Calculated properties

Calculations on Hf2TaSe4Te2 in P3m1 (-0.5% uniaxial strain along [1-100]) with rVV10 yield a volume per atom of 26.4 A^3/atom.
Calculations on Hf3ZrCN2 in I4mm with MACE-MPA-0 (machine-learned potential) yield a volume per atom of 13.6 A^3/atom.
Calculations on InGaNAs in R3m (-3% biaxial strain in the (0001) plane) with DFT-HSE06 yield a volume per atom of 18.2 A^3/atom.
With WC, we obtain for zinc-blende GaN in F-43m a volume per atom of 11.8 A^3/atom. When GaN (P63mc) is measured, the volume is 11.52 Å³/atom (diffraction).
Calculations on Ba5SrZn2 in I4/mmm with r2SCAN+SOC yield a volume per atom of 48.2 A^3/atom.
With DFT-r2SCAN, we obtain for SnGe4O9 in C2 a volume per atom of 12.8 A^3/atom.
Calculations on Sr3GaO in Pm-3m with DFT-PBEsol yield a volume per atom of 26.2 A^3/atom.
With DFT-PBEsol, we obtain for Nb5V in C2/m a volume per atom of 16.8 A^3/atom.
With DFT-r2SCAN, we obtain for Heusler Co2MnGa in Fm-3m (-0.8% uniaxial strain along [110]) a volume per atom of 11.4 A^3/atom.
With PET-MAD-S 1.6 (machine-learned potential), we obtain for KInC2O6 in R-3 (+1.6% biaxial strain in the (0001) plane) a volume per atom of 13.3 A^3/atom.
With DFT-PBEsol, we obtain for Ga2AlP2As in I-4m2 (at 3 GPa) a volume per atom of 20.3 A^3/atom.
With DFT-PBEsol, we obtain for Al5P4As in Imm2 a volume per atom of 20.9 A^3/atom.